wurtzite magnesium sulphide was studied in LAK, where its volume equals 22.7 Å3/atom. Measurements on MgS (Fm-3m) find a volume of 17.61 Å³/atom (diffraction).
Within DFT (PBE), NiNbPAs (Pnma, No. 62) is found to have a lattice constant a of 5.513 angstrom, a lattice parameter b of 3.473 angstrom and a cell parameter along the c axis of 12.35 angstrom.
Al4P3As (R3m, No. 160) was studied in PET-OMAD-S (machine-learned potential), where its E_form equals -0.53 eV per atom.
ZrTaN2 (P-6m2, No. 187) (with the lattice vectors of ZrMoN2) was studied in DFT (PBE), where its mean nearest-neighbour distance equals 2.112 angstrom and its Ta-site bond length averaged over the 5 nearest neighbours equals 2.160 angstrom.
Within MS2, TiMoN2 (P-6) (+1% uniaxial strain along [11-20]) is found to have a calculated band-gap energy of 0.00 eV.
KCoNb2O7 (Pmc21, No. 26) was studied in PBE+U, where its max. atomic spin moment ms equals 3.000 Bohr magnetons.
Hf3TiO8 (P2/m, No. 10) (at a pressure of 6 GPa) was studied in GLLB-SC, where its calculated min. direct gap equals 4.649 eV.
NbWO5 (Amm2, No. 38) was studied in DFT (r2SCAN) (remark: doubtful: it includes the strain energy of another functional's geometry), where its E_form equals -2.51 eV per atom.
Within DFT (PBE), β-silver(I) telluride (P21/c, No. 14) ((001)-plane biaxial strain: +4.5%) is found to have a strain energy Es of 16.57 meV atom⁻¹ and a ⟨σ∥⟩ (tension positive) of 2.009 GPa.
Within DFT (PBE), ReO3-type aluminum trifluoride is found to have an εs of 4.9. As measured, AlF3 (R-3c) has a static permittivity of 6.
tellurium tetrafluoride (P212121, No. 19) (shear strain of +3% between the [001] and [010] directions) was studied in PBE+D3(BJ), where its calculated band-gap energy equals 3.88 eV.
Within DFT (r2SCAN), C15 CaAl2 (Fd-3m, No. 227) (at a pressure of 0.5 GPa) is found to have a density of states N(E) averaged over approximately EF ± 0.2 eV of 0.424 states/eV per atom.
CrTi2VC4 (C2/m, No. 12) was studied in MACE-MPA-0 (machine-learned potential), where its arithmetic mean of the Voigt and Reuss shear moduli equals 190.5 GPa, its Hill Young's modulus EH equals 468.6 GPa, its Poisson's ratio (Hill) equals 0.230, its longitudinal acoustic velocity (polycrystalline average) equals 9.874 km/s, its polycrystalline shear wave velocity equals 5.846 km/s and its θD from the mean sound velocity equals 920.4 K.
Within PET-MAD-S 1.6 (machine-learned potential), Na4BN2Cl (P4/mmm, No. 123) is found to have an E_form of -0.86 eV per atom.
Tl2ZnBr4 (P21, No. 4) was studied in HSE06@PBE, where its calculated band-gap energy equals 4.34 eV.
Within RPBE, AgAu2Sn (F-43m) is found to have an E_form of -0.02 eV per atom.